When Li3Sb (α, Na3As type, P63/mmc) is measured, the ionisation energy is 3.9 eV (photoemissive threshold). r²SCAN gives hexagonal Li3Sb(0001) (16.7 Å thick layer) a valence band maximum below the vacuum level of 3.24 eV.
HSE06@PBE gives the (110) surface plane of cesium potassium oxide CsKO (No. 216) (7.0 Å thick layer) a calculated direct gap Eg,dir of 2.395 eV.
r²SCAN predicts that the (111) surface plane of Th-Tl compound ThTl3 (No. 221) (5.5 Å thick layer) has a work function φ of 3.55 eV.
r²SCAN gives the point defect Va(W)^0 in WMoCSi (No. 156) (periodic cell with 36 atoms) a near-Fermi-level density of states (DOS, window half-width ≈ 0.4 eV) of 0.521 states/eV per atom.
PBEsol gives delta′-Ti2N(001) (6.6 Å thick layer) a work function φ of 3.60 eV.
r2SCAN0 predicts that a neutral Te vacancy (site 2 of 3) in Mo4S4SeTe3 (P3m1) (36-atom cell) has a calculated max. energy gap near EF of 1.079 eV and a calculated HOMO-LUMO gap of 1.079 eV.
PBE gives ordered InBr0.75Cl0.25 (No. 8) an electron effective mass m* of 0.27 mₑ.
Experiment gives Mg0.5Zn0.5O (alloy, P63mc) a band gap of 4.5 eV (film). HSE06 predicts that ordered Mg0.5Zn0.5O (No. 166) (biaxially strained by -1.5% in the (0001) plane ({111} in cubic notation)) has a calculated max. energy gap near EF of 4.575 eV and a calculated HOMO-LUMO gap of 4.575 eV.